Computed values

MnCu4Si2S7 in No. 1, neutral S monovacancy (V_S) (site 4 of 4), supercell size: 28 atoms by HISS → theoretical widest gap in the density of states around E_F 2.579 eV, theoretical occupied-unoccupied gap 2.579 eV, total magnetization of the cell 10 Bohr magnetons, maximum atom-resolved spin moment 4.548 Bohr magnetons
MnFeB3 in Cmcm, (001) surface, 7.4 Å film by DFT (r2SCAN) → magnetic moment per atom 0.84 μB per atom
NiPt2PdGe2 (11-20) surface in No. 156, 8.0 Å thick layer by hybrid DFT (HSE06) → density of states within about 0.2 eV of the Fermi energy 0.385 states/eV per atom
PdBaP (11-20) surface in No. 187, 8.3 Å thick layer by optB88-vdW (remark: doubtful: it includes the strain energy of another functional's geometry) → surface energy 0.93 J m⁻²
CdK2O2 in No. 60, Cs at the K position (Cs_K), 1 in every 16 substituted by r2SCAN+SOC → ΔE_sub 0.28 eV
Au2La (110) surface in No. 74, 9.8 Å thick layer by hybrid DFT (HSE06) → density of states within about 0.2 eV of the Fermi energy 0.548 states/eV per atom
Ga4CuNi3Ca2 in No. 115, neutral Ni monovacancy (V_Ni) (4-fold site), supercell size: 30 atoms by hybrid DFT (HSE06) → density of states within about 0.4 eV of the Fermi energy 0.414 states/eV per atom
Ta2CuAl5 in P4/mmm, neutral Cu-on-Ta antisite (next to 8 Al and 4 Cu), 32-atom cell by hybrid DFT (HSE06) → density of states within about 0.4 eV of the Fermi energy 0.282 states/eV per atom
MoTa2N3 (010) surface in No. 26, 8.9 Å thick layer by r2SCAN+SOC → work function Φ 4.83 eV
Ti2HfBa3O9 in No. 164, neutral Ba monovacancy (V_Ba) (site 2 of 2), 30-atom supercell, referenced to the pure elements by DFT (LDA) (remark: doubtful: it includes the strain energy of another functional's geometry) → formation energy E_f 9.54 eV
211 MAX phase AlHf2C by DFT (r2SCAN) → ΔE_f -0.80 eV per atom
GaAgS2 (100) surface in No. 31, 7.8 Å thick layer by hybrid DFT (HSE06) → theoretical energy band gap 2.58 eV; vs expt.: bulk GaAgS2 (I-42d): band gap = 2.67 eV (powder, UV-visible diffuse reflectance)
Pd8Ta (100) surface in No. 139, 8.2 Å thick layer by PET-MAD-S 1.6 (machine-learned potential) → surface energy 1.90 J m⁻²
AuCoF6 in P-1, sheet, 2 layers by rVV10 → ionisation energy 8.26 eV
stannite HgCu2SiTe4, Pt at the Hg position (Pt_Hg), 1 in every 4 substituted by DFT-PBEsol → theoretical occupied-unoccupied gap 0.000 eV
NiCo2Fe5 in No. 160, Mn at the Fe position (Mn_Fe) (site 2 of 5), 1 in every 20 substituted by r2SCAN+rVV10 → density of states within about 0.4 eV of the Fermi energy 0.644 states/eV per atom, spin polarization near the Fermi level -55.33 %, total magnetization of the cell 75.27 Bohr magnetons, maximum atom-resolved spin moment 3.583 Bohr magnetons
BaZn2Bi2 in P-3m1 by r2SCAN+SOC → density of states within about 0.2 eV of the Fermi energy 0.079 states/eV per atom
MnPbAgLiCl6 in No. 146 by DFT-PBEsol → Poisson's ratio (Hill) 0.342, polycrystalline longitudinal sound velocity 3.225 km s⁻¹, transverse elastic wave velocity in the polycrystal 1.581 km s⁻¹, θ_D from elastic constants 182.8 K
Ti3Sn in Pm-3m, As substituting for Sn, 1 in 8 by r2SCAN+D3(BJ)-ATM → ΔE_sub -0.76 eV
AlGa2Ru3 (010) surface in No. 65, 6.3 Å thick layer by DFT (r2SCAN) → mean nearest-neighbor separation 2.569 Å, film thickness (nucleus to nucleus) 4.260 Å, shortest interatomic distance 2.547 Å
GaInTe3 in No. 36 by HSEsol → theoretical energy band gap 0.98 eV
TlWOBr4 in No. 12, neutral Br monovacancy (V_Br) (site 1 of 2), supercell size: 28 atoms by hybrid DFT (HSE06) → density of states within about 0.4 eV of the Fermi energy 0.411 states/eV per atom
palmierite-type V2Ba3O8, H at the O position (H_O) (5-fold site), 1 in every 16 substituted by AM05 (remark: doubtful) → theoretical widest gap in the density of states around E_F 3.155 eV; vs expt.: undoped V2Ba3O8 (R-3m): optical gap = 3.57 eV (powder, diffuse reflectance edge)
NiMnN2 in No. 122, Cu at the Ni position (Cu_Ni), 1 in every 8 substituted by DFT-PBEsol → density of states within about 0.4 eV of the Fermi energy 0.684 states/eV per atom
AgBrCl, neutral Ag monovacancy (V_Ag) in a sheet, supercell size: 36 atoms by hybrid DFT (HSE06) (remark: doubtful: the run may have ended in a false, metastable or unconverged electronic or spin state) → work function Φ 6.97 eV
Pd2RuHf3 (110) surface in No. 123, 6.8 Å thick layer by r2SCAN+SOC → work function Φ 4.04 eV
A15 V3Ir in Pm-3n, Sn substituting for Ir, 1 in 8 by r2SCAN+SOC → ΔE_sub 2.34 eV
AlZn2PtY4 (11-20) surface in No. 166, 9.9 Å thick layer by r2SCAN+SOC (remark: doubtful: it includes the strain energy of another functional's geometry) → surface energy 1.12 J m⁻²
HfZnLaAs3 in No. 11, neutral interstitial Zn (Zn_i), supercell size: 24 atoms by DFT-PBEsol → density of states within about 0.4 eV of the Fermi energy 0.254 states/eV per atom
Ni7Ti in No. 187, neutral Ni monovacancy (V_Ni) (site 2 of 3), supercell size: 24 atoms by DFT-PBEsol → density of states within about 0.4 eV of the Fermi energy 1.386 states/eV per atom, spin polarization near the Fermi level -19.66 %, total magnetization of the cell 3.519 Bohr magnetons, maximum atom-resolved spin moment 0.332 Bohr magnetons
HfTi2Si2 in P4/mbm, (100) surface, 6.9 Å film by MGGAC → work function Φ 4.10 eV
SnBaS3 in No. 12 by hybrid DFT (HSE06) → lowest photon energy hν with α ≥ 10 μm⁻¹ 3.742 eV, reflectance at 589 nm 15.64 %, optical constant n at 589 nm 2.309, 589 nm extinction coefficient 0.000, optical constant n at 193 nm 2.557, 193 nm extinction coefficient 1.265